DFT results

Crystal  Space group  Functional  r2SCAN E_g w/o SOC [eV]  expt.
orthorhombic Bi3InSe6  Cmc21  r²SCAN  1.27  Bi1.5In0.5Se3 (alloy, R-3m): band gap = 0.6 eV (film, optical)
triclinic In5SnSb3Te  P1  r²SCAN  0.09  -
guanine (C5H5N5O)  P21/c  r²SCAN  3.16  -
tetragonal TlInCl4  I41/amd  r²SCAN  3.90  -
BaCuTaS4  P21/m  r²SCAN  1.52  -
orthorhombic La2MgZnTe5  Cmc21  r²SCAN  1.08  -
KAgTiF6  P312  r²SCAN  2.94  -
antifluorite potassium hexachloropalladate  -  r²SCAN  1.33  -
tetragonal BZO (BaZrO3)  I4/mcm  r²SCAN  3.74  BaZrO3 (cubic perovskite, Pm-3m): band gap = 5.3 eV
monoclinic Na4MgTeO6  C2  r²SCAN  3.50  -
triclinic C15H8Br2O3  P-1  r²SCAN  2.35  -
CaSi7N10  Pc  r²SCAN  4.30  -
monoclinic aluminium arsenate (AlAsO4)  P21  r²SCAN  5.04  -
tetragonal Fr4ZrSe4  I-42m  r²SCAN  2.92  -
orthorhombic Cs2GaSb2  Pnma  r²SCAN  1.20  -
SrPb4S5  Immm  r²SCAN  1.25  -
tetragonal K5Nb(CN)8  I-4  r²SCAN  1.95  -
C6H16I4N2Pb  P21/c  r²SCAN  2.62  -
cubic thallium(I) hexafluorosilicate (Tl2SiF6)  Fm-3m  r²SCAN  5.37  -
orthorhombic Rb2AuTaS4  Fddd  r²SCAN  2.13  -
triclinic Ag2Sb2S5  P-1  r²SCAN  0.72  -
monoclinic C18H13BrN2O2  Pc  r²SCAN  2.05  -
monoclinic Cs2GeSe2S  C2/m  r²SCAN  2.42  -
monoclinic Na2SrCdF6  P21/c  r²SCAN  5.42  -
rhombohedral Cs2TlScBr6  R-3  r²SCAN  3.25  -
tetragonal Na2BaTiO4  I-42m  r²SCAN  4.77  -
monoclinic Li2PbGeTe4  Cm  r²SCAN  0.74  -
monoclinic CuScSnSe3  P21/m  r²SCAN  0.90  -
rhombohedral Bi2PoSe2  R3m  r²SCAN  0.54  -
triclinic SrZnSn(PO4)2  P-1  r²SCAN  3.85  -
monoclinic Sr2CaMgSe4  P2/m  r²SCAN  2.61  -
monoclinic Ba2CaAs2  P21/c  r²SCAN  1.77  -